DFT results

Crystal; Space group; System; lab value; Functional; Remark; Result
tetragonal Pt1 Rh1 Ti1 Zn1; I-4m2, no. 119; -; -; DFT (r2SCAN); -; atomic volume 14.3 A^3/atom
Hg3ZnTe4; Pm; -3.6% uniaxial strain along [100]; -; GAM; without LO-TO splitting; top zone-centre optical mode 149 cm^-1
monoclinic Bi1 Ca1 Cl1 S2; C2/m, no. 12; -; -; hybrid DFT (HSE06); -; bulk modulus 27 GPa
tetragonal Cs1 K1 Rb2 S2; P-4m2, no. 115; under uniaxial strain of +3.6% in the [100] direction; -; PET-OMat-S+D3(BJ) (machine-learned potential); -; atomic volume 38.9 A^3/atom
TaMoSi4C6; P3m1; -; -; TM; -; atomic volume 11.3 A^3/atom
rhombohedral Al2 Pt1 Sr1; R-3m, no. 166; -; -; rVV10; doubtful: it includes the strain energy of another functional's geometry; ΔHf -0.70 eV/atom
monoclinic Al1 Ga4 In1 P4 Sb2; C2, no. 5; -; -; DFT (PBEsol); -; CBM effective mass 0.08 m_e
hexagonal Fe1 Pd5; P-62m, no. 189; -; -; SevenNet-l3i5 (machine-learned potential); without LO-TO splitting; top zone-centre optical mode 204 cm^-1
cubic Ag1 Ca3 Sr1; Pm-3m, no. 221; -; -; PET-OMAD-S (machine-learned potential); -; "polycrystalline shear modulus in the Voigt-Reuss-Hill approximation 10.08 GPa; Young's modulus (Voigt–Reuss–Hill average) 26.36 GPa; c11 46.24 GPa; c12 11.05 GPa; c44 6.82 GPa; Poisson's ratio (Voigt–Reuss–Hill average) 0.307"
orthorhombic Mn1 Pt5; Cmmm, no. 65; (010) biaxial strain, ε = -1%; -; PET-OMat-S (machine-learned potential); -; "ΔE vs. the undeformed cell 1.968 meV atom⁻¹; mean in-plane stress (negative in compression) -2.191 GPa"
tetragonal barium plumbate; -; -; BaPbO3 (perovskite type): density = 8.352 g/cm³ (X-ray cell volume); hybrid DFT (HSE06); -; "a-axis length 5.990 Å; lattice parameter c 8.651 Å; crystallographic density Dx 8.399 g/cm^3; mean nearest-neighbour distance 2.278 Å; average distance between Ba and its 8 nearest neighbours 2.880 Å"
rhombohedral Cd2 S1 Se4 Zn3; R3m, no. 160; -; -; DFT (LDA); -; hole conductivity effective mass (directional harmonic mean) 0.208 m_e
triclinic Au4 Sc1 Zn1; P-1, no. 2; -; -; optPBE-vdW; -; average DOS within approximately ±0.4 eV of the Fermi level 0.388 states/eV per atom
tetragonal Al3 La1 Pt1; I4mm, no. 107; lattice parameters set to SrPtAl3 values; -; hybrid DFT (HSE06); -; calculated bandgap 0.00 eV
tetragonal In1 Y5; P4/mmm, no. 123; -; -; vdW-DF2; -; atomic volume 32.1 A^3/atom
tetragonal Si11 Sn1; P-4m2, no. 115; -; -; PET-OMat-S (machine-learned potential); -; "minimum optical phonon frequency ω_min at the Γ point (imaginary modes negative) 66.73 cm^-1; mean phonon thermal conductivity κph at a temperature of 300 K 41.49 W/mK; κL perpendicular to c at 300 K 52.06 W/mK; κL along the c axis at 300 K 20.34 W/mK; orientation-averaged phonon thermal conductivity at 300 K for isotopically pure material 44.64 W/mK"
MgCd3Te4; P3m1; -; -; hybrid DFT (HSE06); -; ΔHf -0.71 eV/atom
orthorhombic silicon carbide (SiC); Imm2, no. 44; at 4 gigapascals; SiC (R3m) at ambient pressure: volume = 10.33 Å³/atom (diffraction); GFN1-xTB (tight binding); -; atomic volume 11.9 A^3/atom
cubic As4 B1 C4 Li1; P-43m, no. 215; -; -; DFT (r2SCAN); -; atomic volume 30.5 A^3/atom
CaScCu2Si2; P-3m1; -; -; DFT (PBEsol); -; atomic volume 17.1 A^3/atom
trigonal Ba1 O6 Sn1 W1; P312, no. 149; -; -; CHGNet 0.3.0+D3(BJ) (machine-learned potential); -; atomic volume 15.9 A^3/atom
monoclinic gallium tantalate (GaTaO4); C2/m, no. 12; -; -; DFT (PBEsol); doubtful; CBM effective mass 1.65 m_e
tetragonal C1 Ge2 Si3; I-4m2, no. 119; -3.6% uniaxial deformation along [110], cell otherwise fixed; -; DFT (PBEsol); -; "average DOS within approximately ±0.2 eV of the Fermi level 0.119 states/eV per atom; ΔE vs. the undeformed cell 11.64 meV atom⁻¹; uniaxial stress σ (positive in tension) -6.054 GPa"
hexagonal Ba1 O6 Sr5; P-62m, no. 189; -; -; mBEEF; -; atomic volume 17.8 A^3/atom
orthorhombic Al3 Ru4 Ta1; Pmmm, no. 47; -; -; DFT (PBEsol); -; "minimum optical phonon frequency ω_min at the Γ point (imaginary modes negative) 98.78 cm^-1; total EPC strength λ 0.279; electronic MFP λe (T = 300 K) 9.279 nm"
orthorhombic yttrium orthoaluminate (YAlO3); Pnma, no. 62; -; -; DFT (r2SCAN); without LO-TO splitting; top zone-centre optical mode 737 cm^-1
rhombohedral Mg2 S4 Te1 Zn3; R3m, no. 160; (0001) biaxial strain, ε = -0.75%; -; hybrid DFT (HSE06); -; minimum optical phonon frequency ω_min at the Γ point (imaginary modes negative) 29.91 cm^-1
delafossite silver gallium oxide; R-3m, no. 166; +2% uniaxial deformation along [11-20], cell otherwise fixed; -; hybrid DFT (HSE06); -; minimum optical phonon frequency ω_min at the Γ point (imaginary modes negative) 82.51 cm^-1
CsIF6; R-3; -; -; r²SCAN+D3(BJ)-ATM; -; "minimum optical phonon frequency ω_min at the Γ point (imaginary modes negative) -75.98 cm^-1; average ε∞ 2.372; zero-frequency electronic refractive index (directional average) 1.540; signed birefringence (nε − nω) 0.022"
orthorhombic Ge2 Ir1; Pnnm, no. 58; -; -; LDA (VWN); -; average DOS within approximately ±0.2 eV of the Fermi level 0.416 states/eV per atom
tetragonal Br4 Cs2 I2 Sn1; I4/mmm, no. 139; -; -; DFT (PBEsol); -; bulk modulus 11 GPa
Hf3ZrSe8; P-3m1; at 4 GPa; -; r²SCAN+rVV10; -; "a-axis length 3.694 Å; lattice parameter c 23.49 Å; crystallographic density Dx 7.529 g/cm^3; mean nearest-neighbour distance 2.648 Å; shortest Hf nearest-neighbour distance 2.644 Å; longest Hf–X distance (X = first-shell neighbor) 2.645 Å"